Calculated properties

the tin bromide SnBr₂ (space group #62) was studied in hybrid DFT (HSE06), where its theoretical band gap equals 3.14 eV. Measurements on it find a band gap of 3.4 eV (powder, 300 K, diffuse reflectance).
the copper tin chloride CuSnCl₃ (space group #161) was studied in hybrid DFT (HSE06), where its theoretical band gap equals 3.54 eV.
LiSi₅S (space group #164) was studied in r2SCAN+rVV10, where its theoretical band gap equals 0.86 eV.
Cd₅(BO₃)₃Br (space group #8) was studied in hybrid DFT (HSE06), where its theoretical band gap equals 3.30 eV.
Within hybrid DFT (HSE06), K₂PbH₂S₃ (space group #1) is found to have a theoretical band gap of 2.79 eV.
Within hybrid DFT (HSE06), SiAsBr (space group #11) is found to have a theoretical band gap of 1.45 eV.
the potassium zinc telluride K₂ZnTe₂ (space group #72) was studied in hybrid DFT (HSE06), where its theoretical band gap equals 2.89 eV. Experimentally, K2ZnTe2 (Ibam) has a band gap of 3.0 eV (powder, optical).
Within DFT (r2SCAN), Na₂Be(CO₃)₂ (space group #5) is found to have a theoretical band gap of 5.74 eV.